At the WC level, AgYTe2 (space group R3m, No. 160) shows a calculated smallest valence-to-conduction band gap at the same k-point of 0.677 eV.
At the evGW@r²SCAN level, F (space group P6_3/m, No. 176) shows a calculated smallest valence-to-conduction band gap at the same k-point of 14.21 eV.
According to HSE06, ordered Mg0.8Zn0.2O (space group I4/m, No. 87) has a calculated smallest valence-to-conduction band gap at the same k-point of 5.731 eV.
According to HSE06, SrPbLaTaO6 (space group Cm, No. 8) has a calculated smallest valence-to-conduction band gap at the same k-point of 4.751 eV.
According to HSE06, baddeleyite-type TaNO (-1% biaxial strain in the (001) plane) has a calculated smallest valence-to-conduction band gap at the same k-point of 3.380 eV. Experimentally, unstrained TaNO (P21/c) has a smallest direct gap of 2.67 eV (powder, optical).
At the r²SCAN level, CaHN (space group Pnma, No. 62) (on the lattice of SrHN) shows a calculated smallest valence-to-conduction band gap at the same k-point of 2.319 eV.
At the HSE06 level, Au2SiS3 (space group Cmc2_1, No. 36) shows a calculated smallest valence-to-conduction band gap at the same k-point of 2.533 eV.
At the LDA level, CaWO4 (space group I41/a) (+1.5% biaxial strain in the (001) plane, other dimensions held) shows a calculated smallest valence-to-conduction band gap at the same k-point of 3.945 eV.
At the HSE06 level, Al3GaO4 (space group P1) (+2.4% uniaxial strain along [001], other dimensions held) shows a calculated smallest valence-to-conduction band gap at the same k-point of 3.492 eV.
At the GAM level, AgGaSe2O8 (space group C2/m, No. 12) shows a calculated smallest valence-to-conduction band gap at the same k-point of 1.820 eV.
According to optB86b-vdW, Sr4N2HCl (space group R-3m, No. 166) has a calculated smallest valence-to-conduction band gap at the same k-point of 1.947 eV.
At the HSE06 level, PbO2 (space group I4/m, No. 87) (-4.5% uniaxial strain along [110], other dimensions held) shows a calculated smallest valence-to-conduction band gap at the same k-point of 1.864 eV, an energy difference ΔE with respect to the unstrained lattice of 10.34 meV atom⁻¹ and a uniaxial stress σ (positive in tension) of -4.270 GPa.
At the HSE06 level, ordered K0.5Li0.5InSe2 (space group I-4, No. 82) shows a calculated smallest valence-to-conduction band gap at the same k-point of 2.341 eV.
At the HSE06 level, PbSi3 (space group Fmm2, No. 42) (on the lattice of SnSi3) (remark: doubtful) shows a calculated smallest valence-to-conduction band gap at the same k-point of 0.591 eV.
According to SCAN+rVV10, AgNaSn2Br6 (space group R3, No. 146) (on the lattice of AgNaSn2Cl6) has a calculated smallest valence-to-conduction band gap at the same k-point of 2.551 eV.
At the mBEEF level, YAlF6 (space group Fm-3m, No. 225) (+1.5% biaxial strain in the (001) plane) shows a calculated smallest valence-to-conduction band gap at the same k-point of 7.748 eV.